At the PET-MAD-S 1.6 (machine-learned potential) level, C$_4$GeSi$_3$ in Cm (Cm ordered phase, 38% dissimilar pairs) shows an atomic volume of 10.7 Å³/atom.
At the DFT (PBEsol) level, Co$_6$PdPt in P4/mmm (+1.2% axial strain in the [110] direction) shows an atomic volume of 11.7 Å³/atom.
According to r2SCAN+D3(BJ), Hf2Zr2S5Te3 in Pm (-1.2% uniaxial strain along [001]) has an atomic volume of 25.8 Å³/atom.
According to DFT (PBEsol), CuGa$_2$ZnZr$_4$ in R$\bar{3}$m has an atomic volume of 17.8 Å³/atom.
At the DFT (LDA) level, Ir$_2$O$_8$RuW in Cmm2 (+2% axial strain in the [100] direction) shows an atomic volume of 10.6 Å³/atom.
According to DFT (r2SCAN), Sr2LaRuO6 in P-1 has an atomic volume of 14.8 Å³/atom.
At the DFT (PBEsol) level, CsPo in Fm-3m shows an atomic volume of 56.3 Å³/atom.
At the MACE-MPA-0 (machine-learned potential) level, AlAsPSb in Cm shows an atomic volume of 24.5 Å³/atom.
In the lab, SnTe (Fm-3m) shows a volume of 31.11 Å³/atom (diffraction). According to PET-OMat-S (machine-learned potential), rock-salt SnTe in Fm-3m has an atomic volume of 32.8 Å³/atom.
According to DFT (r2SCAN), GdGePd in P$\bar{6}$2m has an atomic volume of 19.8 Å³/atom.
Measurements on C6H8FNO2 (P41) find a volume of 8.45 Å³/atom (150 K, diffraction). According to r2SCAN+D3(BJ)-ATM, C$_6$H$_8$FNO$_2$ in P4$_1$ has an atomic volume of 8.2 Å³/atom.
According to DFT (PBEsol), Al$_2$C$_2$Cr$_3$Mo in P3m1 (ε$_{biax}$ = +1% in the (10$\bar{1}$0) plane) has an atomic volume of 11.5 Å³/atom.